Compound  Symmetry  System  Functional  Remark  Result  lab value
Pd-Ag-Cu-Sn compound PdAg2Cu3Sn2  Pm  ε_[100] = -2.4%, uniaxial  PET-MAD-S 1.6 (machine-learned potential)  -  atomic volume 15.8 Å^3/atom  -
Hf2TiC3 (hafnium titanium carbide)  I4/mmm  -  PBEsol  -  atomic volume 11.6 Å^3/atom  -
TiPtSTe3  -  two-dimensional crystal, both in-plane lattice constants changed by +1.5%  PBE  doubtful  WF 4.46 eV  -
monoclinic potassium hexachlorostannate  -  +2.4% (010) biaxial strain, out-of-plane dimension fixed  r2SCAN  -  theoretical minimum direct energy gap 3.490 eV  -
Tl2BiSbTe4  C2/m  +0.75% uniaxial strain along [100]  PBE  -  a 16.16 Å; lattice parameter b 4.521 Å; lattice parameter c 7.841 Å; crystal density 7.341 g/cc; average nearest-neighbor distance 3.201 Å; d_min(Sb–first shell) 3.110 Å  -
TiHf2NbO8 (titanium hafnium niobium oxide)  Cmm2  -  rSCAN  -  electronic density of states near the Fermi level (within about 0.4 eV) 0.262 states/eV per atom; spin polarization near the Fermi level 76.22 %; highest spin moment of any atom 0.599 μ_B  -
rock-salt germanium carbide  Fm-3m  -  LAK  -  electronic density of states near the Fermi level (within about 0.2 eV) 0.374 states/eV per atom; average vF 6.982 10⁵ m/s  -
In3Cu5O4 (indium copper oxide)  C2/m  P = 10 GPa  PBE  -  atomic volume 13.9 Å^3/atom  -
TiTaO4 (titanium tantalum oxide)  R-3m  -  PBEsol  -  net spin moment 0.16 μB per atom  -
SrCaPt3O8 (strontium calcium platinum oxide)  R3m  -  SevenNet-0 (machine-learned potential)  -  incompressibility 123 GPa  -
YAlSe3 (yttrium aluminum selenide)  Pm-3m  P = 2.5 GPa  r2SCAN  -  electronic density of states near the Fermi level (within about 0.2 eV) 0.159 states/eV per atom  -
GeSi2O6  C222  -1.5% (001) biaxial strain, out-of-plane dimension fixed  HSE06@PBE  -  theoretical band-gap energy 6.55 eV  -
Li2ZnCdP2  P-4m2  -  r2SCAN  -  theoretical minimum direct energy gap 1.436 eV  -
Ba3ZrTi2O9 (barium zirconium titanium oxide)  Pmm2  P = 10 GPa  PW91  doubtful  harmonic average of the effective mass of holes over crystal directions 1.186 m_e  -
MgTi4O8 (magnesium titanium oxide)  R-3m  -0.8% isotropic strain within the (0001) plane  r2SCAN  -  a 5.938 Å; lattice parameter c 14.22 Å; crystal density 3.944 g/cc; average nearest-neighbor distance 1.995 Å; d_min(Mg–first shell) 2.128 Å; longest Mg bond length in the first coordination shell 2.128 Å  -
cobalt monogermanide  R-3m  -0.5% isotropic strain within the (11-20) plane  PBEsol  -  theoretical band-gap energy 0.00 eV  unstrained CoGe (P213): band gap = 0 eV (metallic, no gap)
lutetium niobate  P-4m2  -  SevenNet-0+D3(BJ) (machine-learned potential)  -  formation energy per atom -3.05 eV/atom  -
W3MoO12 (tungsten molybdenum oxide)  P4/mmm  +0.5% isotropic strain within the (001) plane  PBEsol  -  strain perpendicular to the (001) plane -0.071 %  -
In2GaN3 (indium gallium nitride)  Imm2  -  PET-MAD-S 1.6 (machine-learned potential)  -  min. optical phonon freq. at Γ (imag. as negative) 107.1 cm⁻¹  -
manganese distannide  Fddd  -  PBE  not the ground state  theoretical band-gap energy 0.00 eV  -
AsNbS4  I-4  -  B3LYP  -  theoretical band-gap energy 0.96 eV  -
LaRu3Si2  P6/mmm  -2.4% biaxial strain in the (0001) plane  MACE-MPA-0 (machine-learned potential)  -  atomic volume 16.7 Å^3/atom  unstrained LaRu3Si2 (P63/m): volume = 16.55 Å³/atom (diffraction)
corundum vanadium sesquioxide  -  ε_[0001] = +2.4%, uniaxial  LDA  -  net spin moment 0.42 μB per atom  -
1T-HfS2  P-3m1  +0.5% biaxial strain in the (0001) plane  PBE+D3(BJ)  -  min. optical phonon freq. at Γ (imag. as negative) 155.7 cm⁻¹  -